DFT results

compound	symmetry	case	theory	remark	result	observed
Cd7Sn intermetallic	Fm-3m, #225	using the Ag7Sn cell parameters	hybrid DFT (HSE06)	-	DOS near EF (about ±0.2 eV) 0.275 states/eV per atom	-
Pt3In intermetallic	P63/mmc, #194	-	DFT (r2SCAN)	-	DOS near EF (about ±0.2 eV) 0.820 states/eV per atom; relative energy vs. the Pm-3m polymorph 51.44 meV/atom	-
iron lead silicide Fe3PbSi2	P-6m2, #187	-	BEEF-vdW	-	DOS near EF (about ±0.2 eV) 0.890 states/eV per atom; DOS spin polarization near EF -25.33 %; maximum site-projected spin moment 1.665 μB	-
Cd2Al	Cmmm	-	hybrid DFT (HSE06)	-	DOS near EF (about ±0.2 eV) 0.298 states/eV per atom	-
AgAl3 intermetallic	C2/c, #15	using the CuAl3 cell parameters	N12	-	DOS near EF (about ±0.2 eV) 0.337 states/eV per atom	-
NiB	Cmcm	+4.5% shear strain between [100] and [010]	hybrid DFT (HSE06)	-	DOS near EF (about ±0.2 eV) 0.192 states/eV per atom; average Fermi velocity 6.699 10⁵ m/s; E_strained − E_unstrained 7.242 meV/atom; shear stress 6.544 GPa	-
tin copper germanide SnCuGe	F-43m, #216	-	HISS	doubtful	DOS near EF (about ±0.2 eV) 0.440 states/eV per atom; average Fermi velocity 11.28 10⁵ m/s	-
barium silver gold phosphide Ba2AgAuP2	P-6m2, #187	using the Ba2AgAuAs2 cell parameters	DFT (r2SCAN)	-	DOS near EF (about ±0.2 eV) 0.023 states/eV per atom	-
Nb3Ag2 intermetallic	I4/mmm, #139	-	optB88-vdW	-	DOS near EF (about ±0.2 eV) 0.706 states/eV per atom	-
Ta5W	Cmmm	-	r²SCAN+SOC	-	DOS near EF (about ±0.2 eV) 1.088 states/eV per atom	-
Mn2Co3Ga	Cmmm	-	DFT (PBEsol)	-	DOS near EF (about ±0.2 eV) 0.494 states/eV per atom; DOS spin polarization near EF 76.94 %; isotropic shear modulus μ (Hill approximation) 106.8 GPa; aggregate Young's modulus Y (VRH) 276.1 GPa; maximum site-projected spin moment 2.654 μB; Poisson's ratio (Hill) 0.293	-
Ti6PdPt intermetallic	Pm-3, #200	-	OFR2	-	DOS near EF (about ±0.2 eV) 1.258 states/eV per atom	-
CrNi2Ag intermetallic	P4/mmm, #123	at 5 gigapascals	DFT (PBEsol)	-	DOS near EF (about ±0.2 eV) 0.848 states/eV per atom; average Fermi velocity 3.446 10⁵ m/s	-
NbMoCu6 intermetallic	P4/mmm, #123	-	DFT (PBEsol)	-	DOS near EF (about ±0.2 eV) 0.424 states/eV per atom; isotropic shear modulus μ (Hill approximation) 58.44 GPa; aggregate Young's modulus Y (VRH) 159.2 GPa; elastic constant C11 316.5 GPa; elastic constant C12 81.32 GPa; elastic constant C13 180.5 GPa	-
CuZnIn2 intermetallic	P63/mmc, #194	-	DFT (PBEsol)	-	DOS near EF (about ±0.2 eV) 0.344 states/eV per atom	-
titanium sulfide Ti2S	P-3m1, #164	-	r²SCAN+SOC	-	DOS near EF (about ±0.2 eV) 0.417 states/eV per atom	-
In4SbN3	Pm-3m	-	PBEsol+SOC	-	DOS near EF (about ±0.2 eV) 0.436 states/eV per atom	-
zirconium niobium selenide ZrNbSe4	P2/m, #10	-	DFT-LDA	-	DOS near EF (about ±0.2 eV) 0.465 states/eV per atom	-
VNi6Bi	P4/mmm	-1% biaxial strain in the (001) plane	rSCAN	doubtful: the average over energy may be far from the value at the Fermi level itself, and can even change the other way	DOS near EF (about ±0.2 eV) 0.737 states/eV per atom	-
La2PtSn3 intermetallic	Imm2, #44	-	hybrid DFT (HSE06)	-	DOS near EF (about ±0.2 eV) 0.430 states/eV per atom	-
TaPt2 intermetallic	Immm, #71	-	TM	-	DOS near EF (about ±0.2 eV) 0.512 states/eV per atom; average Fermi velocity 6.162 10⁵ m/s; orientationally averaged unscreened plasma frequency 6.032 eV; orientation-averaged ρλ product 9.314 10⁻¹⁶ Ω m²	-
LaAgZnAl2 intermetallic	Imm2, #44	-	hybrid DFT (HSE06)	-	DOS near EF (about ±0.2 eV) 0.370 states/eV per atom	-
tetragonal Fe2B	I4/mcm	at 16 GPa	DFT (PBEsol)	-	DOS near EF (about ±0.2 eV) 0.919 states/eV per atom; DOS spin polarization near EF 7.66 %; maximum site-projected spin moment 1.423 μB	Fe2B (tetragonal CuAl2-type, I4/mcm) at ambient pressure: ordered moment = 1.9 μB (for Fe)
ScAuZn2 intermetallic	I4/mmm, #139	using the ScIrZn2 cell parameters	optB86b-vdW	-	DOS near EF (about ±0.2 eV) 0.515 states/eV per atom; average Fermi velocity 4.406 10⁵ m/s	-